Calculated properties

Formula  Space group  System  Method  Remark  Computed E_gap [eV]  measured
4H-SiC (101̄0) surface  -  slab thickness 8.0 Å, H-passivated  PBE  -  2.74  bulk SiC (4H, P63mc): band gap = 3.3 eV (indirect)
ordered Sc₀.₈In₀.₂N  No. 12  -  HSEsol  -  1.72  -
Cs₂O (112̄0) surface  No. 166  8.5 Å thick  HSE06@PBE  -  1.88  bulk Cs2O (R-3m): band gap = 1.65 eV (powder, 4.2 K, optical absorption)
ordered Sn₀.₂₅Si₀.₅Ge₀.₂₅O₂  No. 1  -  LDA  doubtful: it relaxed to a cell whose proportions differ from the given one's by over 8%  2.77  -
ordered GaSe₀.₅S₀.₅  No. 160  freestanding sheet, 2L  PBE0@PBE  -  3.14  -
Co3NiSi2  P21/m  -  revPBE  -  0.00  -
GeBiSbTe₄  No. 160  freestanding sheet, thickness 1 layer  HSE06  -  0.49  bulk GeBiSbTe4 (trigonal, R-3m): band gap = 0.2 eV
WMoS3Se  Cm  -  HSE06  -  1.38  -
ordered Na₀.₅Li₀.₅Ga₄ (010) surface  No. 12  6.3 Å thick  r²SCAN+D3(BJ)-ATM  -  0.00  -
chalcopyrite CuGaSe2  I-42d  (110) surface, 8.0 Å film  r²SCAN+D3(BJ)  -  1.25  bulk CuGaSe2 (I-42d): band gap = 1.69 eV (single crystal)
SrPbTe₂ (112̄0) surface  No. 166  7.1 Å thick  HSE06@PBE  -  1.08  -
Au3CdPb  P3m1  -  PBEsol  -  0.00  -
L12 AuAg₃ (111) surface  -  9.4 Å thick  PBEsol+D3(BJ)  -  0.00  -
Cd₂ZnSe₃ (100) surface  No. 119  4.3 Å thick  TPSS  -  2.11  bulk Cd2ZnSe3 (alloy, P63mc): band gap = 1.99 eV (295 K, photoluminescence)
ordered Hf₀.₅Zr₀.₅  No. 187  -  AM05  -  0.00  -
β-Sn₃N₄  -  -  HSEsol  -  1.31  Sn3N4 (γ, spinel, Fd-3m): band gap = 1.55 eV
arsenolamprite (As)  -  freestanding sheet, thickness 1 layer  rev-vdW-DF2  -  0.44  bulk As (orthorhombic, Cmce): band gap = 0.3 eV (approximate, electrical gap, conductivity vs temperature)
AgP₂  No. 14  -  HSE06+D3(BJ)  -  1.30  -
wurtzite GaN (101̄0) surface  No. 186  11.0 Å thick  r²SCAN  -  2.00  bulk GaN (hexagonal, P63mc): band gap = 3.4 eV
SiO₂  -  (100)-cut slab, around 8 angstroms thick, outermost oxygen swapped out for sulfur  HSEsol  -  1.60  -
Pt4SSe7  Pm  -  LDA  -  0.00  -
LiZn  -  (111)-cut slab, ~14 Å thick  PBEsol  -  0.00  -
As4S3Se3  Cm  sheet, 1 layer  LDA  -  0.78  bulk As4S3Se3 (amorphous): optical gap = 2.0 eV
BiSb₃Se₂S₄  -  freestanding sheet  HSE06@PBE  -  1.26  -
hcp Co  P63/mmc  (0001) surface, 18.1 Å film  PBE  -  0.00  bulk Co (P63/mmc): band gap = 0 eV (a metal, no gap)
rhombohedral Bi₂Se₃  No. 166  freestanding sheet, 3L  LDA  -  0.31  Bi2Se3 (tetradymite-type layered, R-3m): optical gap = 0.58 eV (few layers, film, 4 layers, optical absorption)
galena (PbS)  -  (110) surface plane, 8.3 Å thick  LDA  -  1.02  bulk PbS (Fm-3m): band gap = 0.42 eV (300 K)
ScCd₃ (0001) surface  No. 194  7.4 Å thick  optB88-vdW  -  0.00  -
CdZnTe2  R3m  (11-20) surface, 6.6 Å film  HSE06@PBE  -  2.25  -
rhombohedral MoS₂  -  -  non-SCC DFTB+LJ (tight binding)  -  1.79  -
GaS  R-3m  sheet, 3 layers  LDA (VWN)  -  1.72  GaS (3-layer polytype, R-3m): band gap = 2.55 eV (film, room-temperature photoluminescence)
SrCaH4  Pmc21  (010) surface, 6.9 Å film  HSE06+D3(BJ)  -  3.63  -